First-principles data

ScMnRhPt [F-43m] / DFT-r2SCAN / atomic volume: 15.8 Å3/atom
CaPd4In8 [I4/mmm] / DFT-r2SCAN / atomic volume: 20.5 Å3/atom
Na4Sc3NpSe8 [R-3m] / DFT-r2SCAN / atomic volume: 24.1 Å3/atom
Tm2Mn3Si5 [P4/mnc] / DFT-r2SCAN / atomic volume: 15.1 Å3/atom
CsPb(BF4)Br2 [P-4m2] / r2SCAN+rVV10 / atomic volume: 23.4 Å3/atom
K2MnH9 [P-62m] / DFT-r2SCAN / atomic volume: 10.9 Å3/atom
Nd2Ir2O7 [Fd-3m] / DFT-r2SCAN / atomic volume: 12.8 Å3/atom
Nb6RuIr [Pm-3] / DFT-r2SCAN / atomic volume: 17.0 Å3/atom
Sc5SbTe4 [Immm] / r2SCAN+rVV10 / atomic volume: 25.2 Å3/atom
SmIr2Si2 [I4/mmm] / DFT-r2SCAN / atomic volume: 16.8 Å3/atom
C18H14ClP [P-1] / r2SCAN+rVV10 / atomic volume: 10.4 Å3/atom
Pd7Bi2Se2 [C2/m] / DFT-r2SCAN / atomic volume: 19.1 Å3/atom
SmCu2Sn2 [P4/nmm] / DFT-r2SCAN / atomic volume: 20.6 Å3/atom
Ca6Fe2Sn7 [C2/m] / DFT-r2SCAN / atomic volume: 27.1 Å3/atom
V5Sn [Cmmm] / DFT-r2SCAN / atomic volume: 14.6 Å3/atom
La2CuTiS5 [Cmc21] / DFT-r2SCAN / atomic volume: 20.6 Å3/atom
CuPtSbS2 [Cmc21] / DFT-r2SCAN / atomic volume: 19.1 Å3/atom
Tl2YUSe4 [P2/m] / r2SCAN+rVV10 / atomic volume: 29.3 Å3/atom
Cs3Cu3Ta2S8 [C2] / r2SCAN+rVV10 / atomic volume: 27.0 Å3/atom
GeNbTe4 [Cmc21] / r2SCAN+rVV10 / atomic volume: 28.2 Å3/atom
YNi2In4 [Pnma] / DFT-r2SCAN / atomic volume: 19.6 Å3/atom
Ag2In4Sn [Cm] / DFT-r2SCAN / atomic volume: 25.1 Å3/atom
Au3In [Pm-3m] / DFT-r2SCAN / atomic volume: 18.4 Å3/atom [experiment: Au3In (Pmmn): volume = 17.98 Å³/atom (diffraction)]
SrMgIn2 [P4/mmm] / DFT-r2SCAN / atomic volume: 27.4 Å3/atom
Fe2NiPt9 [P4/mmm] / DFT-r2SCAN / atomic volume: 14.5 Å3/atom
BaNi5P2 [Immm] / DFT-r2SCAN / atomic volume: 14.6 Å3/atom
MoNiIr [P21/m] / DFT-r2SCAN / atomic volume: 13.4 Å3/atom
Tl4CrSe4 [C2/m] / r2SCAN+rVV10 / atomic volume: 26.1 Å3/atom
BaMg4Zn2 [Cmmm] / DFT-r2SCAN / atomic volume: 25.0 Å3/atom
RbNbCl6 [C2/c] / r2SCAN+rVV10 / atomic volume: 26.6 Å3/atom
Fe5O2F8 [P21] / r2SCAN+U / atomic volume: 11.7 Å3/atom
CdP2 [P21/c] / DFT-r2SCAN / atomic volume: 23.5 Å3/atom [experiment: CdP2 (Pna21): volume = 23.07 Å³/atom (diffraction)]